Computed values

According to HSE06@PBE, BaTeS2(100) in P-42_1m, #113 (3.6 Å thick film) has an ionization potential of 4.86 eV.
According to GGA-PBEsol, α-Co(0001) in P6_3/mmc, #194 (7.9 Å thick film) has a work function φ of 5.11 eV. Experimentally, it has a work function of 5.1 eV (hcp, (0001) face, 300 K, photoemission).
According to GGA-PBEsol, Pt3Ta(100) in Pmmn, #59 (4.6 Å thick film) has a surface energy σ of 2.12 J/m^2.
According to GGA-PBEsol, TiHfSi2(010) in P2_1/m, #11 (3.7 Å thick film) has an average nearest-neighbour interatomic distance of 2.523 angstrom, a slab thickness between the outermost nuclei of 2.124 angstrom and a closest atom–atom distance of 2.399 angstrom.
According to GGA-PBEsol, the (100) surface of Mg2SnSiN4 in I-4 (9.4 Å film) (remark: doubtful: the gap is so narrow that the bands may be crossed or inverted) has a calculated lowest direct bandgap of 0.183 eV.
At the GGA-PBE level, the neutral V_N defect (site 2 of 4) in Ge3N4 in P31c, #159 (supercell size: 28 atoms) (remark: doubtful: the moment doesn't fit the electron count, so bands are partly filled on this k-mesh) shows a net spin magnetic moment per cell of 0.552 μ_B and a maximum atom-resolved spin moment of 0.027 μ_B.
According to GGA-PBEsol, the Ge_As defect in B2AlAsSb2 in P3m1, #156 (on 1 of 4 sublattice sites) has a calculated energy gap between occupied and unoccupied states of 0.000 eV.
At the GGA-PBEsol level, Cd2TeSe in P-4m2, #115 shows a volume per atom of 31.2 Å^3/atom.
According to PW91, the Se_Te defect in ZnCd3Te4 in P-43m, #215 (on 1 of 16 sublattice sites) (remark: doubtful: it includes the strain energy of another functional's geometry) has a substitutional energy of -0.43 eV.
At the r²SCAN level, MoWSi4(001) in I4_1/amd, #141 (15.6 Å thick film) shows a calculated electronic band gap of 0.00 eV.
According to rVV10, the (110) surface of InAlP2 in Pmc21 (10.4 Å film) has a surface energy σ of 0.80 J/m^2.
According to GGA-PBEsol, the neutral H_i defect in ThGeSe in I4/mmm, #139 (supercell size: 30 atoms) has a density of states N(E) averaged over approximately EF ± 0.4 eV of 0.221 states/eV per atom.
At the TPSS level, an isolated sheet of 3R-MoSe2 (2L) (remark: doubtful) shows an electron affinity χ of 4.00 eV.
At the r²SCAN level, Sn2NiPtHf2(11-20) in R3m, #160 (8.7 Å thick film) shows a work function φ of 4.32 eV.
According to GGA-PBEsol, the Hg_Ga defect in AlGaO3 in R3c, #161 (on 1 of 8 sublattice sites) has a substitutional energy of 6.34 eV.
According to DFT-LDA, Bi2SbGaTe6 in Cm, #8 has a calculated electronic band gap of 0.00 eV.
At the PBE+D4 level, In2B(001) in Pnnm, #58 (5.7 Å thick film) shows a calculated electronic band gap of 0.00 eV.
At the GGA-PBE level, bcc Fe(111) (9.8 Å thick film) shows a work function φ of 3.94 eV. In experiments on the (111) surface of Fe (Im-3m), the work function is 4.81 eV ((111) face).
At the GGA-PBEsol level, the Ge_Si defect in cubic SiP2 (on 1 of 8 sublattice sites) shows a lattice parameter a of 5.727 angstrom, an average bond length at the dopant site (6 nearest neighbors) of 2.478 angstrom and a relative change in mean atomic volume of 1.439 %.
At the GGA-PBEsol level, NiAs-type CrSb(11-20) (7.9 Å thick film) shows a work function φ of 4.52 eV.
According to GGA-PBEsol, hexagonal close-packed La(0001) (11.9 Å thick film) has a density of states N(E) averaged over approximately EF ± 0.2 eV of 1.930 states/eV per atom.
At the GGA-PBEsol level, the O_N defect (site 6 of 6) in CrMo2Ta3N6 in P3m1, #156 (16.7% O substitution) shows a lattice parameter a of 2.836 angstrom, a c of 17.18 angstrom, an average bond length at the dopant site (6 nearest neighbors) of 2.277 angstrom and a relative change in mean atomic volume of 0.498 %.
At the PBE+D3 level, Al5PAs4 in R3m shows a CBM effective mass of 0.39 m0.
According to HSE06@PBE, a neutral O vacancy (site 1 of 4) in CsLiH4SO5 in Cm (24-atom cell) has a calculated largest Eg near the Fermi energy of 5.665 eV and a calculated energy gap between occupied and unoccupied states of 5.665 eV.